DFT results

Formula & Symmetry & Case & Method & Remark & Result & experiment \\
\hline
ordered Sb$_{2}$Se$_{1.25}$S$_{0.25}$Te$_{1.5}$ & Cm & +1.5% uniaxial strain along [100] & rev-vdW-DF2 & doubtful: the gap is so narrow that the bands may be inverted & CBM effective mass 0.14 m₀ & - \\
Cu2SnSe2Te & Imm2 & on the lattice of Cu2SnS2Te & HSE06 & - & calculated band-gap energy 0.8 eV & - \\
MgAu$_{4}$Ca$_{5}$ & P4/mmm & +2.4% uniaxial strain along [001] & PBEsol & - & electronic density of states near the Fermi level (within about 0.2 eV) 0.688 states/eV per atom; E$_{strained}$ − E$_{unstrained}$ 1.386 meV atom⁻¹; σ (uniaxial, tension positive) 0.705 GPa & - \\
Hf$_{2}$N$_{2}$Se & Immm & - & r2SCAN & doubtful: two programs disagree under PBEsol & RI at 193 nm 1.976 & - \\
Ir7RhNi2 & P3m1 & +3% uniaxial strain along [0001] & MACE-MPA-0 (machine-learned potential) & - & E$_{strained}$ − E$_{unstrained}$ 12.56 meV atom⁻¹; σ (uniaxial, tension positive) 9.699 GPa & - \\
C15H15N3O2 & P-1 & at 2 GPa & HSE06+D3(BJ) & - & calculated minimum direct band gap 1.985 eV; orientationally averaged effective hole mass (harmonic average) 2.116 m₀ & - \\
Cu$_{4}$Ti$_{2}$HfSi$_{4}$ & Imm2 & +1% biaxial strain in the (010) plane & CHGNet 0.3.0 (machine-learned potential) & - & cell volume per atom 14 A^3/atom & - \\
Hf2ZrV3N6 & P-62m & - & HSEsol & - & calculated band-gap energy 0.0 eV & - \\
Al$_{6}$Ga$_{2}$Fe & P$\bar{6}$2m & - & PBEsol & - & bulk modulus K 91 GPa & - \\
ordered Mg$_{0.5}$Hg$_{0.25}$Zn$_{0.25}$S & Cm & -1.5% biaxial strain in the (010) plane & PBEsol & - & cell volume per atom 22 A^3/atom & - \\
IrTa & Cmcm & - & HSE06 & - & cell volume per atom 16 A^3/atom & IrTa (Pmma): volume 15.47 Å³/atom (diffraction) \\
Au3Ag4Cu2Sn3 & P3m1 & - & HSE06 & - & calculated band-gap energy 0.0 eV & - \\
SiSe$_{2}$ & C222$_{1}$ & - & v2-sregTM & - & orientationally averaged effective hole mass (harmonic average) 2.351 m₀ & - \\
SrCoCdGa2 & P4/mmm & - & r2SCAN & - & spectral reflectance at 589 nm 52.97 %; RI at 589 nm 4.358; 589 nm extinction coefficient 2.891; RI at 193 nm 1.002; 193 nm extinction coefficient 1.934 & - \\
MnP-type WP & Pnma & - & MS1 & - & cell volume per atom 14 A^3/atom & volume 14.39 Å³/atom (diffraction) \\
V2Co & I4/mcm & - & PBEsol & - & electronic density of states near the Fermi level (within about 0.2 eV) 1.108 states/eV per atom; Hill-averaged shear modulus G$_{H}$ 71.32 GPa; polycrystalline Young's modulus (Hill) 193.5 GPa; C$_{11}$ 325.3 GPa; C$_{12}$ 191.6 GPa; C$_{13}$ 147.6 GPa & - \\